Calculated properties

We ran DFT (PBEsol) on the (1 1 0) α-copper indium diselenide surface (4.2 Å thick layer) (remark: doubtful: it includes the strain energy of another functional's geometry) and found that its surface energy is 0.36 J/m². When the (1 0 0) facet of indium gallium phosphide (InGaP2) in Pmn2_1 (8.0 Å thick layer) is calculated with DFT (PBEsol), the electron affinity is 3.78 eV. We ran DFT (PBE) on the (110) surface of Cr3Te4 in C2/m (3.7 Å film) and found that its net magnetic moment is 1.43 μB per atom. We ran SevenNet-l3i5 (machine-learned potential) on the (100) surface of TlBiSSe in C2/m (22.6 Å film) and found that its surface energy is 0.12 J/m². When a freestanding sheet of In4TeSeS2 in Cm (1L nanosheet) is calculated with HSE06@PBE (remark: doubtful), the ionization potential is 6.00 eV. When the neutral calcium vacancy in calcium zinc antimonide (CaZn2Sb2) in P-3m1 (30-atom supercell) is calculated with DFT (PBE), the mean outward shift of the defect site's first shell of neighbours is -0.095 Å and the largest shift of a host atom is 0.103 Å. When L12 trinickel silicide is calculated with DFT (PBE) (remark: doubtful), the density of states within about 0.4 eV of the Fermi level is 0.541 states/eV per atom. When TaCu3Se3S in R3m is calculated with PET-OMat-S (machine-learned potential), the volume is 22.7 Å³ per atom. We ran SevenNet-0 (machine-learned potential) on the neutral oxygen interstitial in silicon (32-site supercell, all Δμ = 0 relative to the elemental phases) and found that its formation energy is -2.45 eV. As measured, bulk NaAlSi (P4/nmm) has a band gap of 0 eV (a metal, no gap). When the (100) surface of NaAlSi in P4/nmm (10.2 Å film) is calculated with RPBE+D3, the calculated band gap is 0.00 eV. We ran DFT (PBEsol) on a substitutional tantalum impurity at the molybdenum site in C15 Mo2Zr in Fd-3m (1 out of 16) and found that its lattice constant a is 7.541 Å, its mean distance from the doped site to its 6 nearest neighbours is 2.697 Å and its change in volume per atom is 0.651 %. When a substitutional fluorine impurity at the oxygen site in tungsten trioxide in Pm-3m (1 out of 24) is calculated with LAK (remark: doubtful: it includes the strain energy of another functional's geometry), the substitution energy is -1.56 eV. When cobalt zinc telluride (CoZnTe2) in R3m is calculated with DFT (PBEsol), the formation energy is -0.02 eV per atom. We ran DFT (PBE) on the (110) surface of WMoN in P2/m (7.4 Å film) and found that its surface energy is 2.25 J/m². We ran DFT (PBEsol) on the (100) surface of Co2NiSi6 in Immm (7.5 Å film) and found that its surface energy is 1.87 J/m². We ran PW91 on a substitutional aluminum impurity at the germanium site in a sheet of germanium selenide (12.5% Al doping) and found that its work function is 3.76 eV.